Calculated properties

According to DFT-PBE, Cs5GdO4 (space group R3) has a maximum magnetic moment on an individual atom of 6.74 μB, a Js of 0.25 T and a FM stabilisation energy against the most favourable competing order of 0.0 meV per magnetic atom.
At the the filling of voids (the only filling that fitted) level, NbO (space group Pm-3m) (element: Li) shows a lithium atoms accommodated per host formula unit of 0.33.
At the DFT-r2SCAN level, Al3Zn3Zr2 (space group Im-3m) shows a mass density of 5.75 g cm⁻³, a formation energy with respect to competing phases of -20 meV atom⁻¹, an atomisation energy per atom of 3.81 eV per atom and a total density of states (TDOS) at EF of 0.24 per eV per atom.
At the DFT-PBEsol level, NaO6Re2 (space group P4/mmm) shows a magnetization M of 0.00 μ_B/atom.
According to DFT-PBE, Cs2Au3Se2Cl (space group R-3m) has a mass density of 5.79 g cm⁻³, a formation energy with respect to competing phases of 48 meV atom⁻¹ and an atomisation energy per atom of 2.98 eV per atom.
At the HSEsol level, AgI3Rb2 (space group Pnma) shows a magnetization M of 0.00 μ_B/atom.
At the optB86b-vdW level, HoLuO3 (space group R32) shows a heat of formation of -3.72 eV per atom.
At the DFT (LDA) level, Ni2SiP3 (space group Pm) shows a magnetization M of 0.00 μ_B/atom.
According to DFT-HSE06, orthorhombic BaF2 (space group Pnma) has a calculated energy band gap of 9.14 eV. When BaF2 (Fm-3m) is measured, the band gap is 10.5 eV.
According to r2SCAN+U, F6MoRb2 (space group I4/m) has a cell volume per atom of 18.7 A^3/atom.
At the DFT-PBE level, RbMoN2 (space group R-3m) (no spin) shows a modulus of rigidity (G) of 72 GPa and a Young's modulus of 176 GPa.
According to DFT-r2SCAN, Ba2CrRuO6 (space group Fm-3m) has a magnetization M of 0.00 μ_B/atom.
At the DFT-r2SCAN level, CmAu2Ge2 (space group P2_1/m) shows a heat of formation of -0.47 eV per atom.
At the DFT-r2SCAN level, PRuTi (space group Pnma) (spin polarisation off) shows a modulus of rigidity (G) of 109 GPa and a Young's modulus of 284 GPa.
At the DFT-PBE level, Bi2Cs2MgSr (space group Pccm) shows a cell volume per atom of 45.4 A^3/atom.
At the DFT-r2SCAN level, double perovskite La2MgO6Ti shows a cell volume per atom of 12.2 A^3/atom. In the lab, it shows a volume of 12.10 Å³/atom (diffraction).
At the r2SCAN+rVV10 level, AgGaP2Se6 (space group P-31c) shows a heat of formation of -0.27 eV per atom.
At the DFT-HSE06 level, InRbSe6Sn2 (space group P1) shows a calculated minimum vertical gap between the valence and conduction bands of 2.19 eV.
According to DFT-r2SCAN, BiTi3 (space group Cmcm) (spin polarisation off) has a mass density of 7.91 g cm⁻³, an atomisation energy per atom of 4.23 eV per atom and a total density of states (TDOS) at EF of 1.13 per eV per atom.
At the r2SCAN+U+V level, Cu2MnTe2 (space group C2/m) (element: Mn) shows a mean U_LR (r2SCAN) of 4.23 eV and a r2SCAN linear-response inter-site V averaged over the ligands of 0.01 eV.
At the DFT-r2SCAN level, As2Mo2Sr (space group I4/mmm) shows a magnetization M of 0.00 μ_B/atom.
At the DFT-r2SCAN level, LaPt2Be2 (space group I4/mmm) shows a mass density of 10.84 g cm⁻³, a formation energy with respect to competing phases of 78 meV atom⁻¹, an atomisation energy per atom of 5.43 eV per atom and a total density of states (TDOS) at EF of 0.45 per eV per atom.
According to DFT-r2SCAN, rock-salt BrTl has a magnetization M of 0.00 μ_B/atom.
At the DFT-r2SCAN level, CuLu2O6Ru (space group P2_1/c) shows a mass density of 9.06 g cm⁻³, a formation energy with respect to competing phases of 42 meV atom⁻¹ and an atomisation energy per atom of 6.00 eV per atom.